We ran HSE06 hybrid DFT on a neutral Cd-on-As antisite (8-fold site) in CsMg2Cd2As3 (Pmmm) (32-atom cell) and found that its calculated largest E_g near the Fermi energy is 0.281 eV and its calculated energy gap between occupied and unoccupied states is 0.000 eV. When substitutional Li on the In site (site 1 of 2) in 3R-InSe (Li doping level: 12.5%) is calculated with HSE06+D3(BJ), the calculated largest E_g near the Fermi energy is 0.731 eV and the calculated energy gap between occupied and unoccupied states is 0.731 eV. Experimentally, undoped InSe (γ, R3m) has a band gap of 1.29 eV. When substitutional Ca on the Zn site in InGaZnO4 (R3m, #160) (substituted fraction x = 1/4) is calculated with HSE06 hybrid DFT, the calculated largest E_g near the Fermi energy is 3.258 eV and the calculated energy gap between occupied and unoccupied states is 3.258 eV. When undoped InGaZnO4 (R-3m) is measured, the band gap is 3.27 eV (powder, optical gap). We ran HSE06 hybrid DFT on a neutral In vacancy in InGa2AlSb4 (I-4) (32-atom cell) and found that its calculated largest E_g near the Fermi energy is 0.736 eV and its calculated energy gap between occupied and unoccupied states is 0.000 eV. We ran DD-r2SCANH on neutral interstitial Cs in double perovskite Cs2NaFeCl6 (simulation box of 30 atoms) (remark: doubtful) and found that its calculated largest E_g near the Fermi energy is 1.354 eV. When Cs2NaFeCl6 (Fm-3m) is measured, the optical gap is 2.48 eV (at 90 K, by optical absorption, on a single crystal). When KMnCO3F (P-6c2) is calculated with GW (G0W0 from r2SCAN) (remark: not the ground state), the calculated largest E_g near the Fermi energy is 5.163 eV and the calculated energy gap between occupied and unoccupied states is 5.163 eV. We ran HSE06 hybrid DFT on substitutional Mn on the Si site in CaIrO3-type MgSiO3 (substituted fraction x = 1/6) and found that its calculated largest E_g near the Fermi energy is 3.856 eV, its calculated energy gap between occupied and unoccupied states is 3.856 eV, its net spin magnetization integrated over the cell is 3 Bohr magnetons and its largest single-site spin moment (m_max) is 2.916 Bohr magnetons. Measurements on undoped MgSiO3 (enstatite, Pbca) find a band gap of 8.8 eV (300 K, normal-incidence specular reflectance). We ran HSE06 hybrid DFT on BaMgAsH (P3m1) and found that its calculated largest E_g near the Fermi energy is 2.470 eV and its calculated energy gap between occupied and unoccupied states is 2.470 eV. We ran HSE06+D3(BJ) on substitutional Gd on the Bi site in tetradymite (Bi2Te2S) (substituted fraction x = 1/14) and found that its calculated largest E_g near the Fermi energy is 0.822 eV, its calculated energy gap between occupied and unoccupied states is 0.822 eV, its net spin magnetization integrated over the cell is 7 Bohr magnetons and its largest single-site spin moment (m_max) is 6.881 Bohr magnetons. In the lab, undoped Bi2Te2S (R-3m) shows a band gap of 0.22 eV (polycrystal, from the Seebeck coefficient against temperature). When substitutional S on the O site in CaCu3O4 (Cmmm, #65) (S doping level: 12.5%) is calculated with B3LYP (remark: doubtful: a hybrid seldom loses a moment, so this one has probably kept a false state from its start), the calculated largest E_g near the Fermi energy is 1.820 eV, the calculated energy gap between occupied and unoccupied states is 1.820 eV, the net spin magnetization integrated over the cell is 0.000 Bohr magnetons and the largest single-site spin moment (m_max) is 0.629 Bohr magnetons. We ran DD-r2SCANH on a neutral Hf vacancy defect (site 3 of 4) in Hf4SnS7Se3 (P3m1, #156) (simulation box of 45 atoms) and found that its calculated largest E_g near the Fermi energy is 1.411 eV and its calculated energy gap between occupied and unoccupied states is 1.411 eV. When substitutional Se on the Mo site in wolframite-type MgMoO4 (P2/c, #13) (substituted fraction x = 1/4) is calculated with DFT-LDA, the calculated largest E_g near the Fermi energy is 2.182 eV and the calculated energy gap between occupied and unoccupied states is 2.182 eV. In the lab, MgMoO4 (C2/m) shows an optical gap of 4.97 eV (the energy at which the edge's Urbach tails converge, from 100 to 500 K, by optical absorption, on a single crystal). We ran HSE06 hybrid DFT on a neutral Se vacancy defect (site 1 of 4) in WMoSe4 (R3m, #160) (simulation box of 24 atoms) and found that its calculated largest E_g near the Fermi energy is 1.051 eV and its calculated energy gap between occupied and unoccupied states is 1.051 eV. Experimentally, Mo0.5W0.5Se2 (monolayer, P63/mmc) has an optical gap of 1.57 eV (monolayer, 300 K, photoluminescence). When Bi substituting for Ge in stannite Cu2ZnGeS4 (I-42m) (1 in 4) is calculated with HSE06 hybrid DFT, the calculated largest E_g near the Fermi energy is 0.936 eV and the calculated energy gap between occupied and unoccupied states is 0.000 eV. In the lab, undoped Cu2ZnGeS4 (stannite, I-42m) shows a band gap of 2.25 eV (300 K, direct). We ran r2SCAN0 on substitutional Se on the O site (site 1 of 2) in Rh2O3(II) (substituted fraction x = 1/24) and found that its calculated largest E_g near the Fermi energy is 3.275 eV and its calculated energy gap between occupied and unoccupied states is 3.275 eV. As measured, undoped Rh2O3 (I, R-3c) has a band gap of 1.4 eV. We ran HSE06 hybrid DFT on substitutional vanadium on the Zn site in ilmenite-type ZnTiO3 (R-3, #148) (V doping level: 12.5%) and found that its calculated largest E_g near the Fermi energy is 2.770 eV, its calculated energy gap between occupied and unoccupied states is 1.835 eV, its net spin magnetization integrated over the cell is 3 Bohr magnetons and its largest single-site spin moment (m_max) is 2.316 Bohr magnetons. Experimentally, undoped ZnTiO3 (R-3) has a band gap of 3.1 eV. We ran HSE06 hybrid DFT on substitutional Br on the Se site (site 5 of 5) in Sn4Ge4SSe7 (Pm, #6) (substituted fraction x = 1/14) and found that its calculated largest E_g near the Fermi energy is 0.883 eV and its calculated energy gap between occupied and unoccupied states is 0.000 eV. When a neutral In vacancy in InAsO4 (I41/amd) (36-atom cell) is calculated with DFT (PBEsol) (remark: doubtful), the calculated largest E_g near the Fermi energy is 0.976 eV and the calculated energy gap between occupied and unoccupied states is 0.000 eV. We ran HSE06 hybrid DFT on neutral interstitial Li in In2GaP2As (I-4m2, #119) (simulation box of 30 atoms) and found that its calculated largest E_g near the Fermi energy is 1.161 eV and its calculated energy gap between occupied and unoccupied states is 0.000 eV. We ran TM on substitutional Cr on the Al site (4-fold site) in rhombohedral Al4C3 (substituted fraction x = 1/36) (remark: doubtful) and found that its calculated largest E_g near the Fermi energy is 0.612 eV. In experiments on undoped Al4C3 (R-3m), the band gap is 2.3 eV (single crystal, optical absorption). When substitutional In on the Ga site (site 2 of 2) in Sc5Ga3N8 (P2/m, #10) (substituted fraction x = 1/6) is calculated with HSE06 hybrid DFT, the calculated largest E_g near the Fermi energy is 2.296 eV and the calculated energy gap between occupied and unoccupied states is 2.296 eV. We ran HSE12s on a neutral Te-on-S antisite in Cd2Zn2STe3 (Pm, #6) (simulation box of 32 atoms) and found that its calculated largest E_g near the Fermi energy is 1.883 eV and its calculated energy gap between occupied and unoccupied states is 1.883 eV. When substitutional Bi on the Sn site in a sheet of Sn2GeS2Se4 (Bi doping level: 7.14%) is calculated with HISS, the calculated largest E_g near the Fermi energy is 0.830 eV, the net spin magnetization integrated over the cell is 1 Bohr magnetons and the largest single-site spin moment (m_max) is 0.161 Bohr magnetons. When substitutional In on the Be site in NaBeP (P-6m2, #187) (substituted fraction x = 1/12) is calculated with r2SCAN meta-GGA, the calculated largest E_g near the Fermi energy is 0.761 eV and the calculated energy gap between occupied and unoccupied states is 0.000 eV. When substitutional Si on the P site in Ag3PSe4 (Pmn21, #31) (substituted fraction x = 1/4) is calculated with DFT (PBEsol), the calculated largest E_g near the Fermi energy is 0.442 eV and the calculated energy gap between occupied and unoccupied states is 0.000 eV. When a neutral Al-on-Sc antisite (site 1 of 2) in Sc2In3AlN6 (Cm) (24-atom cell) is calculated with HLE17, the calculated largest E_g near the Fermi energy is 1.446 eV and the calculated energy gap between occupied and unoccupied states is 1.446 eV. We ran MN15 on a neutral P vacancy (site 5 of 5) in Ba2P7I (P21/m) (40-atom cell) and found that its calculated largest E_g near the Fermi energy is 2.992 eV, its calculated energy gap between occupied and unoccupied states is 2.992 eV, its net spin magnetization integrated over the cell is 1 Bohr magnetons and its largest single-site spin moment (m_max) is 0.318 Bohr magnetons. When a neutral N vacancy defect in NiC2N2S2 (C2/m, #12) (simulation box of 42 atoms) is calculated with DD-r2SCANH, the calculated largest E_g near the Fermi energy is 1.366 eV, the net spin magnetization integrated over the cell is 11 Bohr magnetons and the largest single-site spin moment (m_max) is 1.579 Bohr magnetons. As measured, undoped NiC2N2S2 (C2/m) has a band gap of 2.5 eV (powder, diffuse reflectance). We ran WC on substitutional Si on the P site (site 3 of 3) in B5P3AsSb (R3m, #160) (substituted fraction x = 1/12) and found that its calculated largest E_g near the Fermi energy is 0.452 eV and its calculated energy gap between occupied and unoccupied states is 0.000 eV. When KNaMg2P2 (P4mm, #99) is calculated with HSE06 hybrid DFT, the calculated largest E_g near the Fermi energy is 2.194 eV and the calculated energy gap between occupied and unoccupied states is 2.194 eV. When NiTeO4 (P-1, #2) is calculated with HSE06 hybrid DFT, the calculated largest E_g near the Fermi energy is 2.385 eV, the calculated energy gap between occupied and unoccupied states is 2.385 eV and the largest single-site spin moment (m_max) is 1.748 Bohr magnetons. When wurtzite-stannite Cu2HgSiS4 is calculated with DSH, the calculated largest E_g near the Fermi energy is 2.103 eV and the calculated energy gap between occupied and unoccupied states is 2.103 eV.